formula & symmetry & case & experiment & theory & remark & result \\
\hline
MgZn & P-6m2 & +1.5% biaxial strain in the (0001) plane & - & DFT (PBEsol) & - & cell volume per atom 18 Å3/atom \\
tetragonal RbGaF$_4$ & I$\bar{4}$m2 & - & - & DFT (PBE) & - & electron effective mass m* 0.67 mₑ \\
rhombohedral ScCu$_3$Se$_3$ & R$\bar{3}$ & external pressure of 15 GPa & - & DFT (r2SCAN) & - & relative volume change -14.01 % \\
monoclinic TaW$_7$ & C2/m & (001) in-plane biaxial strain of -2.25% & - & DFT (PBE) & - & cell volume per atom 16 Å3/atom \\
rhombohedral Ni$_4$GeSi$_3$ & R3 & - & - & DFT (PBEsol) & - & cell volume per atom 12 Å3/atom \\
Mg2SbI & P-6m2 & at 0.5 GPa & - & DFT (PBE) & - & calculated VBM–CBM gap 0.0 eV \\
wurtzite-stannite MgCu$_2$SiSe$_4$ & - & -4.5% strain applied along the [100] axis & - & DFT (PBEsol) & - & orientationally averaged effective hole mass (harmonic average) 0.370 mₑ; total energy per atom referenced to zero strain 9.364 meV atom⁻¹; applied uniaxial stress (σ > 0 for tension) -2.977 GPa \\
ceria (CeO2) & Fm-3m & - & volume = 13.20 Å³/atom (diffraction) & PET-OMat-S (machine-learned potential) & - & cell volume per atom 14 Å3/atom \\
beta-MgCl$_2$ & - & - & MgCl2 (R-3m): band gap = 9.2 eV & PBEsol+D3 & - & calculated minimum direct band gap 5.537 eV \\
WS2 & - & sheet, +1% uniaxial strain along a shortest lattice vector, other dimensions held & - & hybrid DFT (HSE06) & - & EA 3.9 eV \\
monoclinic MnFe$_4$Pt$_2$Ni$_3$ & Pm & uniaxially strained by +1% along [010], zero transverse strain & - & DFT (PBE) & - & avg. NN distance r$_{NN}$ 2.528 Å; shortest Ni–neighbor distance in the first coordination shell 2.517 Å; maximum first-shell Ni–neighbour separation r$_{max}$ 2.694 Å \\
monoclinic MgCdZn$_2$O$_4$ & Pm & - & - & MACE-MPA-0 (machine-learned potential) & - & lowest zone-centre optic mode frequency (negative when imaginary) 67.85 cm⁻¹ \\
Bi3SbSTe5 & P1 & - & - & r2SCAN+D3(BJ) & - & maximum first-shell S–neighbour separation r$_{max}$ 2.852 Å \\
trigonal ReMoSSe$_3$ & P3m1 & - & - & r2SCAN+rVV10 & - & calculated VBM–CBM gap 0.0 eV \\
rhombohedral MgZn$_4$O$_5$ & R3m & (0001) in-plane biaxial strain of -1.5% & - & DFT (PBEsol) & - & cell volume per atom 12 Å3/atom \\
orthorhombic PdNi$_6$ & Immm & (010) in-plane biaxial strain of +1.6% & - & DFT (PBEsol) & - & cell volume per atom 11 Å3/atom \\
orthorhombic Hf$_2$Mo$_3$SiCN$_3$ & Imm2 & - & - & DFT (PBE) & doubtful: it includes the strain energy of another functional's geometry & formation enthalpy -0.6 eV per atom \\
TaIrTe$_4$ & - & 2D sheet & - & DFT (r2SCAN) & - & E$_{vac}$ − E$_F$ 4.5 eV \\
trigonal Ni$_2$Al & P$\bar{3}$m1 & (11$\bar{2}$0) in-plane biaxial strain of -1% & - & DFT (LDA) & - & DOS within ~0.2 eV of E$_F$ 0.517 states/eV per atom; total energy per atom referenced to zero strain 2.829 meV atom⁻¹; average in-plane normal stress (+ tensile, − compressive) -4.067 GPa \\
monoclinic Hg$_4$Zn$_2$Se$_3$Te$_3$ & Pm & - & - & DFT (PBEsol) & - & shortest Zn–neighbor distance in the first coordination shell 2.459 Å; maximum first-shell Zn–neighbour separation r$_{max}$ 2.660 Å \\
A15 Mo3Ga & Pm-3n & +2.25% biaxial strain in the (001) plane & unstrained Mo3Ga (Pm-3n): volume = 15.11 Å³/atom (300 K, diffraction) & DFT (PBE) & - & cell volume per atom 16 Å3/atom \\
orthorhombic Ga$_2$AlAs$_3$ & Imm2 & +2% strain applied along the [010] axis & - & DFT (PBEsol) & - & cell volume per atom 23 Å3/atom \\
Nb2O5 & Cmmm & +2.4% uniaxial strain along [100], other dimensions held & Nb2O5 (phase not stated): band gap = 3.4 eV (n-type) & HSE06@PBE & - & calculated VBM–CBM gap 3.3 eV \\
trigonal SiGe$_3$ & P3m1 & (0001) in-plane biaxial strain of +0.75% & - & DFT (LDA) & - & lattice strain perpendicular to the (0001) planes -0.249 % \\
SnZr2GeO8 & P-4m2 & - & - & DFT (PBE) & - & orientationally averaged effective hole mass (harmonic average) 1.521 mₑ \\
Pb2HfRuO6 & C2/m & - & - & PW91 & - & DOS within ~0.2 eV of E$_F$ 0.323 states/eV per atom; spin polarisation in the vicinity of the Fermi level -90.95 %; max. atomic spin moment m$_s$ 1.366 μB \\
SnSiC2 & P3m1 & - & - & DFT (PBEsol) & - & length of lattice vector a 3.314 Å; lattice parameter c 5.486 Å; density 5.437 g cm⁻³; avg. NN distance r$_{NN}$ 1.954 Å; shortest Sn–neighbor distance in the first coordination shell 2.095 Å; maximum first-shell Sn–neighbour separation r$_{max}$ 2.197 Å \\
orthorhombic Re$_3$B & Cmcm & (001) in-plane biaxial strain of -1.5% & - & DFT (r2SCAN) & - & maximum first-shell B–neighbour separation r$_{max}$ 2.220 Å; lattice strain perpendicular to the (001) planes 1.669 % \\
Ca3Cu3SbPAs & P-6 & - & - & MACE-MPA-0 (machine-learned potential) & - & lowest zone-centre optic mode frequency (negative when imaginary) -34.01 cm⁻¹ \\
rhombohedral LiTaS$_3$ & R3c & - & - & DFT (r2SCAN) & - & lowest zone-centre optic mode frequency (negative when imaginary) 62.71 cm⁻¹ \\
Sn2GeSi3N8 & Pm & - & - & DFT (LDA) & doubtful: it includes the strain energy of another functional's geometry & formation enthalpy -0.7 eV per atom \\
monoclinic SnSi$_2$GeO$_8$ & C2 & +3.6% strain applied along the [010] axis & - & hybrid DFT (HSE06) & - & calculated minimum direct band gap 5.308 eV \\